First-principles data

formula, space group, system, method, remark, ΔEf [eV atom⁻¹], experiment
Ca2Be4As3P, Cm, -, PBE, -, -0.65, -
monoclinic HfS2Se2Sn, Pm, -, r2SCAN, doubtful: it includes the strain energy of another functional's geometry, -1.01, -
PbAl2O4, Ama2, -, LDA, doubtful: it includes the strain energy of another functional's geometry, -2.73, -
W2TiMoSi8, P-1, -, rVV10, doubtful: it includes the strain energy of another functional's geometry, -0.27, -
2H-tin disulfide, P-3m1, "sheet, 1-layer-thick film", PBE+D3, doubtful: it includes the strain energy of another functional's geometry, -0.41, -
Hf2TiC3, I4/mmm, -, r2SCAN, -, -1.06, -
high-temperature clinoenstatite (magnesium metasilicate), C2/c, -, LDA, doubtful: it includes the strain energy of another functional's geometry, -3.18, "MgSiO3 (Pbca): formation enthalpy -1546 kJ/mol (298.15 K, critical evaluation of calorimetric and phase-equilibrium data)"
monoclinic Ge5PbSi3Sn, Cm, -, LDA, -, 0.10, -
MnP-type nickel germanide, -, -, LDA, doubtful: it includes the strain energy of another functional's geometry, -0.39, -
In3Ga2Al2As7, R3m, -, PBEsol+D3(BJ), doubtful: it includes the strain energy of another functional's geometry, -0.23, -
orthorhombic Ca2O5STi2, Amm2, -, PBE, -, -2.87, -
cubic C3Ge5, P-43m, -, LDA, -, 0.61, -
trigonal silicon dicarbide, P-3m1, -, PET-OMat-S (machine-learned potential), -, 0.35, -
trigonal BiBr9Cs3Sb, P3m1, -, PBEsol, -, -1.37, -
monoclinic Al2AsIn4N4P, Cm, -, r2SCAN, -, -0.36, -
vacancy-ordered double perovskite rubidium hexachlorostannate, -, -, PBE, -, -1.52, "formation enthalpy -1529 kJ/mol (single crystal, 298 K)"
orthorhombic ClCs2HgI5Pd, Fmm2, -, SevenNet-0 (machine-learned potential), -, -0.98, -
chalcopyrite magnesium germanium phosphide, -, -, PBEsol, -, -0.30, -
tetragonal tantalum tetratelluride, P4/mcc, -, LDA, doubtful: it includes the strain energy of another functional's geometry, -0.18, -
monoclinic GeNi4Si2SnTi4, Pm, -, revPBE, doubtful: it includes the strain energy of another functional's geometry, -0.61, -
rhombohedral HgSeTeZn, R3m, -, PBE+D3, doubtful: it includes the strain energy of another functional's geometry, -0.32, -
Al5InN6, C2/m, -, LDA, doubtful: it includes the strain energy of another functional's geometry, -1.25, -
monoclinic lead hafnium titanium oxide (Pb3Hf2TiO9), Cm, -, r2SCAN, doubtful: it includes the strain energy of another functional's geometry, -2.67, -
tetragonal Ge2HfO8Ti, I-4m2, -, MS2, doubtful: it includes the strain energy of another functional's geometry, -2.59, -